trigonal MgCd2Zn3O6 (space group P3m1), +2% isotropic strain within the (0001) plane by DFT (LDA) -> cell volume per atom 12.8 Å³ per atom
Ti2CN (space group Cm) by DFT-PBE -> cell volume per atom 9.8 Å³ per atom
orthorhombic ordered Ta0.5Nb0.5As0.25P0.75 (space group Pmm2), -1.2% [100] uniaxial strain by DFT-r2SCAN -> cell volume per atom 16.2 Å³ per atom
beta-Si3N4 (space group P63/m), -2% biaxial strain in the (10-10) plane by PET-OMat-S+D3(BJ) (machine-learned potential) -> cell volume per atom 10.2 Å³ per atom; vs measured: unstrained Si3N4 (P63/m): volume 10.39 Å³/atom (150 K, diffraction)